| formula | space group | system | theory | remark | result | experiment |
|---|---|---|---|---|---|---|
| SnCdO3 | C2/m | -1% biaxial strain in the (010) plane | DFT (PBEsol) | - | electron effective mass 0.13 mₑ | - |
| Ti2Te3 | P-31c | -1.6% uniaxial strain along [0001] | DFT (PBEsol) | - | cell volume per atom 23.6 Å3/atom | - |
| LiSbO2 | Pmma | +2% biaxial strain in the (001) plane | DFT (PBE) | - | maximum distance from Sb to its first-shell neighbors 2.250 Å; (001) out-of-plane strain -1.602 % | - |
| V3TiO6 | R3 | -0.5% biaxial strain in the (0001) plane | MACE-MPA-0 (machine-learned potential) | - | E_strain 0.485 meV atom⁻¹; average of the two in-plane principal stresses (tension taken as positive) -1.437 GPa | - |
| CoW7 | Im-3m | - | MACE-MPA-0 (machine-learned potential) | - | minimum optical phonon frequency ω_min at the Γ point (imaginary modes negative) 93.71 cm⁻¹ | - |
| CdZnO2 | Pmmm | - | rev-vdW-DF2 | - | crystallographic density Dx 7.048 g/cm³; mean NN distance 2.141 Å; a 2.862 Å; b lattice parameter 3.093 Å; lattice parameter c 5.583 Å; average distance from the Cd site to its 4 nearest neighbors 2.514 Å | - |
| AsGaSe2Te | - | isolated sheet, +1.5% biaxial strain in its plane | DFT (PBEsol) | - | mean NN distance 2.624 Å; thickness d from the bottommost to the topmost atom 6.298 Å; minimum first-shell distance around Ga 2.591 Å; maximum distance from Ga to its first-shell neighbors 2.780 Å | - |
| HfSiO4 | C2/m | - | DFT (r2SCAN) | - | cell volume per atom 12.0 Å3/atom | HfSiO4 (I41/amd): volume = 10.73 Å³/atom (diffraction) |
| Ga2Sc2As3N | I4/mmm | - | MACE-MPA-0 (machine-learned potential) | - | K0 92 GPa | - |
| cubic GeTe | Fm-3m | - | LDA+SOC | doubtful: the gap is so narrow that the bands may be crossed or inverted | computed energy gap 0.03 eV | GeTe (R3m): optical gap = 0.8 eV (crystalline, approximate absorption edge, probably Burstein-shifted above the true gap) |
| marcasite-type FeSe2 | - | - | DFT (PBEsol) | doubtful | cell volume per atom 16.5 Å3/atom | volume = 16.51 Å³/atom (148 K, diffraction) |
| Hf2CN | R-3m | +1% biaxial strain in the (0001) plane | DFT (PBEsol) | - | cell volume per atom 12.0 Å3/atom | - |
| Be3La2P4 | P-6m2 | - | PBE+D3 | doubtful; without LO-TO splitting | highest Γ-point phonon frequency 844 cm⁻¹ | - |
| AlCl3 | C2/m | at 4 GPa | PBE+D3(BJ) | - | εs 5.9 | - |
| zincblende BP | - | -3% biaxial strain in the (001) plane | MACE-MPA-0 (machine-learned potential) | - | cell volume per atom 11.3 Å3/atom | unstrained BP (F-43m): volume = 11.77 Å³/atom (diffraction) |
| TiNb4Ru5 | P4/mmm | +1.8% shear strain between [001] and [100] | DFT (r2SCAN) | - | computed energy gap 0.00 eV | - |